First-principles data

Cd$_2$BeTe$_3$ (space group #36) | DFT (r2SCAN) | V/N: 30.4 A^3/atom
Pb$_4$SrSe$_5$ (space group #71) | DFT (r2SCAN) | V/N: 29.8 A^3/atom
Ti4Se5 (space group I4/m) | DFT (LDA) | V/N: 17.6 A^3/atom
1T-SnSSe, +1% axial strain in the [11-20] direction | rev-vdW-DF2 | V/N: 24.8 A^3/atom
Rb2Na2MgZn3As4 (space group Fmm2), at 4.5 GPa | PET-OMat-S+D3(BJ) (machine-learned potential) | V/N: 21.4 A^3/atom
Cu$_4$LiRh (space group #216) | LAK | V/N: 13.3 A^3/atom
SnGe$_3$O$_6$ (space group #146) | r2SCAN+rVV10 | V/N: 14.2 A^3/atom
In$_3$Ni$_2$ZnMg$_3$ (space group #189) | MACE-MPA-0 (machine-learned potential) | V/N: 18.1 A^3/atom
SnCdPb$_2$Te$_4$ (space group #99), -1.6% biaxial strain parallel to (110) | DFT (PBEsol) | V/N: 30.4 A^3/atom
RhCa$_2$N$_2$ (space group #139) | DFT (r2SCAN) | V/N: 15.8 A^3/atom
TaFeAuAl (space group F-43m) | DFT (LDA) (remark: not the ground state) | V/N: 14.7 A^3/atom
As (space group P-3m1) | r2SCAN+D3(BJ) | V/N: 24.9 A^3/atom; vs observed: As (R-3m): volume = 21.33 Å³/atom (78 K, diffraction)
MgBeO2 (space group Pmc21) | DFT (PBEsol) | V/N: 9.2 A^3/atom
Sn2CGe (space group P63mc), -3.6% biaxial strain in the (10-10) plane | HSEsol | V/N: 20.3 A^3/atom
Al$_2$BPAs$_2$ (space group #156), at p = 9 GPa | SCAN+rVV10 | V/N: 17.4 A^3/atom
MoTiS$_3$Se (space group #156), +1.5% axial strain in the [11-20] direction | r2SCAN+D3(BJ) | V/N: 19.2 A^3/atom